DFT results

rhombohedral Hf₂GaN in R3̄m, Ta atom occupying a Hf lattice site, 1/14 substitution by DFT (PBEsol) => density of electronic states g(E) within roughly 0.4 eV on either side of the Fermi level 0.345 states/eV per atom
rhombohedral InSbTe₂ in R3m, Bi atom occupying a Te lattice site (site 1 of 2), 1/14 substitution by PET-OMAD-S (machine-learned potential) => substitution energy E_sub 0.39 eV
TaAt4 in C2/m, I substituting for At (site 3 of 3), 1 in 24 by TM (remark: doubtful: it includes the strain energy of another functional's geometry) => substitution energy E_sub -0.35 eV
Sn2Pt2S7Te in Cm, neutral S vacancy (site 3 of 5), 24-atom cell by r2SCAN meta-GGA => average outward breathing displacement of the defect's nearest neighbours 0.144 Å, largest displacement magnitude among host-lattice atoms 0.320 Å
orthorhombic Cs₃AuGe₄ in Pmmn by HSE06 hybrid DFT => a-axis length 7.293 Å, lattice constant b 13.26 Å, unit-cell parameter c 6.186 Å, ρ_calc 4.921 g/cm³, average nearest-neighbor distance 2.976 Å, shortest interatomic distance d_min 2.547 Å [measured: a = 7.179, b = 12.993, c = 6.122 Å (on the paper's own axes)]
Ag2InSe2S in Cc, (010) surface, 12.5 Å film by HSE06 hybrid DFT => workfunction 6.16 eV
Nb₂Mo₃Se₁₀, Ta atom occupying a Nb lattice site (site 2 of 2) in a sheet, 1/4 substitution by DFT (PBEsol) => density of electronic states g(E) within roughly 0.4 eV on either side of the Fermi level 0.385 states/eV per atom
tetragonal Mg₈Bi in I4/mmm, neutral missing Mg atom (next to 2 Bi and 10 Mg), periodic cell with 72 atoms by r2SCAN meta-GGA (remark: doubtful) => density of electronic states g(E) within roughly 0.4 eV on either side of the Fermi level 0.373 states/eV per atom
UGeO4 in I41/a by PBEsol+U => largest local spin magnetic moment μ_spin 2.040 μ_B
tetragonal SrPdTe in I4₁md, (110) surface plane, 4.7 Å slab by SCAN+rVV10 => electron affinity 3.25 eV
monoclinic Y₃GeTe₂ in C2/m by PET-OMat-S (machine-learned potential) => enthalpy of formation -1.32 eV per atom
orthorhombic copper metagermanate, Pt atom occupying a Ge lattice site, 1/8 substitution by PET-OMat-S+D3(BJ) (machine-learned potential) (remark: not the ground state) => substitution energy E_sub 5.98 eV